| compound | space group | experiment | method | remark | result |
|---|---|---|---|---|---|
| KMo2O6 | P4/m | - | r2SCAN+U | the magnetic order is undecided | maximum local moment m_max 0.32 Bohr magnetons; magnetisation μ0M 0.03 T; magnitude of the spin polarization at the Fermi level 2 % |
| Bi4CuCoO8 | P2/c | - | r2SCAN | - | volume per atom 15 Å³/atom |
| Cs2PdI4Br2 | I4/mmm | - | HSE06 | - | calculated lowest direct bandgap 0.69 eV |
| LaRhH6 | R-3m | - | r2SCAN | - | formation energy per atom -0.5 eV/atom |
| Li3In3Sn2Si | Cc | - | HSE06 | - | calculated lowest direct bandgap 0.38 eV |
| HfTaC | R-3m | - | rev-vdW-DF2 | - | formation energy per atom -0.6 eV/atom |
| CoWF6 | R-3 | - | r2SCAN+U | - | maximum local moment m_max 2.64 Bohr magnetons; E(lowest non-FM order) − E(FM) -29 meV per magnetic atom |
| NaTlSe2 | R-3m | - | HSE06 | - | calculated energy gap 0.7 eV |
| CrRu2Ir5 | Cmmm | - | PBE | - | formation energy per atom -0.1 eV/atom |
| ThCoCu4 | Cmmm | - | r2SCAN | - | volume per atom 15 Å³/atom |
| Nd2Ge2O7 | C2/m | - | r2SCAN | 4f moments left out | net magnetic moment μ 0.0 μB/atom |
| NiAs-type MgPo | P6_3/mmc | - | HSEsol | - | volume per atom 28 Å³/atom |
| RbZn4P3 | P4/mmm | volume = 20.74 Å³/atom (200 K, diffraction) | r2SCAN+rVV10 | - | volume per atom 20 Å³/atom |
| LaMoO3 | R-3c | - | r2SCAN+U | - | net magnetic moment μ 0.0 μB/atom |
| MgBeTe2 | I-42d | - | HSE06 | - | calculated lowest direct bandgap 2.86 eV |
| LiPt2In | I4/mmm | - | r2SCAN | - | B0 150 GPa |